Ag2ZnSnTe2S2 in Fmm2 by r2SCAN+rVV10 -> enthalpy of formation -0.3 eV per atom
tetragonal In₂SSe₂ in No. 109 by r2SCAN+rVV10 -> enthalpy of formation -0.6 eV per atom
orthorhombic Cs₂GaLi₃O₄ in No. 72 by r²SCAN -> enthalpy of formation -1.9 eV per atom
Bi2MgF12 in P-1 by r2SCAN+rVV10 -> enthalpy of formation -2.4 eV per atom
rhombohedral P₂Se₆Te in No. 146 by r2SCAN+rVV10 -> enthalpy of formation -0.1 eV per atom
tetragonal As₂CuU in No. 129 by r²SCAN -> enthalpy of formation -0.7 eV per atom
monoclinic KLaO₃Pd in No. 12 by r²SCAN -> enthalpy of formation -2.2 eV per atom
moganite (O₂Si) by r²SCAN -> enthalpy of formation -3.0 eV per atom; vs measured: O2Si (P3221): formation enthalpy -910.6 kJ/mol, or -3.146 eV/atom (298.15 K, CODATA key value)
monoclinic Ho₂O₆S in No. 15 by r²SCAN -> enthalpy of formation -3.0 eV per atom
monoclinic Cu₂S₂Se₂SiZn in No. 5 by r²SCAN -> enthalpy of formation -0.6 eV per atom
trigonal CF₂N₂Sr₂ in No. 164 by r²SCAN -> enthalpy of formation -2.4 eV per atom
Ta12O29 in C2/m by r²SCAN -> enthalpy of formation -3.0 eV per atom
monoclinic PdSe₄Sn in No. 12 by r2SCAN+rVV10 -> enthalpy of formation -0.4 eV per atom
tetragonal BaCu₂F₂Se₂Sr in No. 99 by r²SCAN -> enthalpy of formation -2.2 eV per atom
BaGe7P12 in R-3 by r²SCAN -> enthalpy of formation -0.2 eV per atom
Sn3(P2O7)2 in P21/c by r²SCAN -> enthalpy of formation -2.1 eV per atom